Crystal & Space group & Case & Theory & Result & expt. \\
\hline
K2PdF4 & C2/m & - & r²SCAN+rVV10 & G 14 GPa; Young's modulus 37 GPa & - \\
(111) ordered In1.5Al0.5O3 surface & Ia-3, #206 & - & HSE06, as a correction to r²SCAN & HSE06 ionisation potential (IP) for the lowest-energy facet 7.39 eV; HSE06 electron affinity 4.24 eV & - \\
(20-1) Ta2CoSi2 surface & C2/m, #12 & - & r2SCAN & surface energy 2.3 J/m^2 & - \\
Ti3PdZn2 & Pmmm, #47 & non-spin-polarized & r2SCAN & V/N 15 Å³ per atom & - \\
ZrCl & R-3m & (0001) surface, slab: large & BEEF-vdW, on RPBE's structures & OOH adsorption energy (BEEF-vdW) 4.81 eV & - \\
TaWS4 & Pm, #6 & - & r²SCAN+rVV10 & E_form -1.1 eV/atom & - \\
Ba4AlSi3 & Pmm2, #25 & - & revTPSS & theoretical band gap 0.0 eV & - \\
ilmenite NaBiO3 & R-3, #148 & - & HSE06 & theoretical band gap 2.8 eV & optical gap = 2.6 eV (at an unstated temperature) \\